WMo3C4 in Pmn21, (100) surface, 7.2 Å film; PET-OMAD-S (machine-learned potential); E_surf: 3.71 J/m2
L12 TaIr3 in #221, niobium at the tantalum position, 1 in 8; TM (remark: doubtful: it includes the strain energy of another functional's geometry); energy of substitution: 0.24 eV
Pt5NiGeSi2 in #119; PET-OMat-S (machine-learned potential); ΔH_f: -0.56 eV/atom
Zr2Zn3 in Cmcm; LDA (remark: doubtful: it includes the strain energy of another functional's geometry); ΔH_f: -0.24 eV/atom
CaSn4Se6, (100) film, about 9 Å thick (on the ordered crystal's own axes); HSEsol; calculated band gap E_g: 0.00 eV
Hf3FeRh2(110) in #123, 8.8 Å film; PBEsol; average nearest-neighbor distance: 2.626 Å; distance between the top and bottom atomic planes of the slab: 6.996 Å; shortest nearest-neighbor distance: 2.461 Å
TiMoCo6Al4 in #139; BEEF-vdW (remark: doubtful: it includes the strain energy of another functional's geometry); ΔH_f: -0.42 eV/atom
ZnInGa in C2/m; PBEsol; frequency of the lowest Γ-point optical mode (negative values denote imaginary frequencies): 57.39 cm-1
Ti5Ru4Zn in #123, neutral titanium vacancy (site 1 of 3), 40-atom cell, from the pure elements; HSE06 (remark: doubtful: it includes the strain energy of another functional's geometry); defect formation enthalpy ΔH_f: 4.58 eV
Fe6PdNi5 in Cmmm, neutral O interstitial, 36-atom cell; PBEsol (remark: doubtful); total spin magnetic moment of the cell: 57.76 μB
BaMgPt2Al in I-4m2, Fe substituting for Pt, 1 in 10; PET-OMat-S (machine-learned potential); energy of substitution: 3.07 eV
Sc8P4Se3S in #42; HSE06; ΔH_f: -1.85 eV/atom
LiCa4B3N6 in #229, antimony at the calcium position, 25% Sb; PBEsol; cell length a: 7.178 Å; relative variation of the volume per atom: 4.711 %
Sn2GeS2Se4, bismuth at the tin position in a sheet, 25% Bi; LDA; workfunction: 6.11 eV
La2Ti2O7 in C2/m; HSE06; volume: 16.5 Å³ per atom; vs observed: La2Ti2O7 (P21): volume = 12.65 Å³/atom (diffraction)
anti-rutile dititanium nitride; HSE06; density of states within about 0.4 eV of the Fermi energy: 0.351 states/eV per atom